First-principles data

BaCaLaNbO₆ (space group I4̄, #82); BEEF-vdW (remark: doubtful: the cell and its end members may not have kept one structure); energy of mixing from Ba2LaNbO6 and Ca2LaNbO6 in the I4/m structure -5.376 meV/atom
FrAgCu₂TeSe (space group Cm, #8), superlattice, 1/1 stacking; PBE0; calculated band gap 3.0 eV
Ca2CrSbO6 (space group C2/m); r2SCAN (remark: without LO-TO splitting); top optical phonon 776 cm⁻¹
ordered Mg₀.₇₅Hg₀.₂₅S (space group P4̄3m, #215), P = 4 GPa; HSE06; calculated smallest direct gap 3.201 eV
AgTlGeF₆ (space group P312, #149); AM05; energy of formation -2.0 eV per atom
Zn5AgSi (space group P4/mmm); r²SCAN+SOC; calculated band gap 0.0 eV
Mo₅IrAl₂ (space group P4̄m2, #115); PBEsol; lowest optical phonon at the zone centre (negative if imaginary) 107.7 cm⁻¹; resistivity from phonons at 300 K (in the basal plane) 29.68 μΩ cm; resistivity from phonons at 300 K (along c) 26.41 μΩ cm; electron-phonon coupling constant λ 0.548; electrons' mean free path at 300 K 4.164 nm
InGa₃SbAs₃ (space group Pm, #6); PET-OMat-S (machine-learned potential); elastic Debye temperature 259.0 K
CsLuS2 (space group R-3m); LDA (VWN); calculated smallest direct gap 2.465 eV
Rb2PdTeSe (space group Imm2); r2SCAN; volume 33 Å³ per atom
HYSe₂ (space group R3m, #160); r2SCAN; volume 25 Å³ per atom
Sr2Sc2O5 (space group C2/m); HSE06; calculated band gap 5.3 eV
TlGaS₂ (space group I4/mcm, #140); r2SCAN; density 5.554 g/cm³; mean distance to the nearest neighbour 2.485 Å; lattice constant a 8.143 Å; lattice constant c 6.100 Å; mean distance from the Tl site to its 6 nearest neighbours 3.087 Å [measured: TlGaS2 (C2/c): density 5.72 g/cm³ (single crystal, 293 K)]
ordered Cs₀.₅Rb₀.₅O (space group C222₁, #20); PBEsol; static permittivity 8
ZrS₂Br₂ (space group C2/m, #12), +2% biaxial strain parallel to (001); BEEF-vdW; energy relative to the unstrained cell 4.818 meV/atom; mean in-plane stress, positive in tension 1.367 GPa
Ag₃In₃Te₅Se (space group Cm, #8); r2SCAN; density of states within about 0.4 eV of the Fermi level 0.396 states/eV per atom; shear modulus (Hill average) 20.51 GPa; Young's modulus (Hill average) 54.78 GPa; highest zone-centre vibration of the computed cell 144.5 cm⁻¹; energy of mixing from AgInSe2 and AgInTe2 in the R-3m structure 6.623 meV/atom; Poisson's ratio (Hill average) 0.336
SeO2 (space group Aea2); PBEsol+D3(BJ); energy of formation -0.6 eV per atom [measured: SeO2 (P42/mbc): formation enthalpy -225.4 kJ/mol (298 K)]
Pt7Ni (space group Fm-3m); EAM (force field) (remark: without LO-TO splitting); top optical phonon 189 cm⁻¹
Ag₆Au₂Te₃Se (space group R3, #146); PBEsol; shear modulus (Hill average) 12.04 GPa; Young's modulus (Hill average) 33.89 GPa; highest zone-centre vibration of the computed cell 198.4 cm⁻¹; energy of mixing from Ag3AuSe2 and Ag3AuTe2 in the R32 structure 0.208 meV/atom; Poisson's ratio (Hill average) 0.407; longitudinal speed of sound in a polycrystal 2.944 km/s
Al₅NPAs₃ (space group Cm, #8); PET-OMat-S (machine-learned potential); shear modulus (Hill average) 47.49 GPa; Young's modulus (Hill average) 119.0 GPa; highest zone-centre vibration of the computed cell 628.8 cm⁻¹; Poisson's ratio (Hill average) 0.253; Vickers hardness (empirical estimate) 7.171 GPa; longitudinal speed of sound in a polycrystal 6.489 km/s
CuInSn (space group R3̄m, #166); PBEsol; volume 21 Å³ per atom
AgCuZn₂ (space group I4̄m2, #119); PBEsol; lowest optical phonon at the zone centre (negative if imaginary) 84.68 cm⁻¹
AgAlS₂ (space group P3m1, #156); HSE06; calculated band gap 2.9 eV [measured: AgAlS2 (I-42d): band gap 3.13 eV (single crystal, room-temperature gap)]
IrNiCuAl (space group F4̄3m, #216); N12; lowest optical phonon at the zone centre (negative if imaginary) 173.5 cm⁻¹